Calculated properties

* Hf4GaGeC2 [#187]: r2SCAN volume 15.9 Å³/atom
* AgAlPbSe4 [I-4]: PBEsol volume 27.0 Å³/atom
* δ-GaSe [P63mc]: rVV10 volume 25.7 Å³/atom [expt.: volume 24.41 Å³/atom (diffraction)]
* Cs2AgLaCl6 [Fm-3m]: WC volume 31.9 Å³/atom
* Ag2HfSSe2 [#12]: PBEsol volume 22.1 Å³/atom
* SiO2 [#182], -0.8% uniaxial strain along [11-20]: non-SCC DFTB (tight binding) volume 14.6 Å³/atom [expt.: unstrained SiO2 (P3221): volume 12.57 Å³/atom (diffraction)]
* FeVAs2O8F2 [#2]: PBEsol volume 12.6 Å³/atom
* Hf5P4 [#87]: BEEF-vdW volume 21.0 Å³/atom
* TiTaRu3Al3 [#25]: OFR2 volume 14.6 Å³/atom
* CaIn2As [#123]: HSE06 volume 25.0 Å³/atom
* MgMn2SSe2 [#44]: MACE-MPA-0 (machine-learned potential) (remark: not the ground state) volume 25.3 Å³/atom
* TaVCo2 [#11]: r2SCAN volume 13.0 Å³/atom
* Ti2Se3Te [#156]: rev-vdW-DF2 volume 23.3 Å³/atom
* SrCd2YTe4 [#10]: PBEsol volume 30.6 Å³/atom
* L12 CrPd3 [Pm-3m], +1.6% biaxial strain in the (001) plane: r²SCAN+rVV10 volume 14.7 Å³/atom
* Mg2ZnO3 [#164]: PBEsol volume 9.5 Å³/atom
* Zr3S3Se2Te [#156], +1.6% biaxial strain in the (0001) plane: rev-vdW-DF2 volume 25.0 Å³/atom
* Y3SiN [#63], -0.5% biaxial strain in the (001) plane: r2SCAN volume 20.9 Å³/atom
* PdTe [#216]: PET-OMAD-S (machine-learned potential) volume 26.6 Å³/atom [expt.: PdTe (P63/mmc): volume 21.17 Å³/atom (diffraction)]
* LiGaSe2 [#72]: PET-OMat-S+D3(BJ) (machine-learned potential) volume 21.2 Å³/atom [expt.: LiGaSe2 (Pna21): volume 22.98 Å³/atom (diffraction)]
* Zr2SnTiTe8 [#12]: rev-vdW-DF2 volume 31.1 Å³/atom
* Fe2PtNiN [P4/mmm]: MACE-MPA-0 (machine-learned potential) volume 11.2 Å³/atom
* C18H12 [C2/c]: LDA volume 8.6 Å³/atom [expt.: volume 9.49 Å³/atom (125 K, diffraction)]
* Hf6Co4Si3Ge3 [#38]: PBEsol volume 15.2 Å³/atom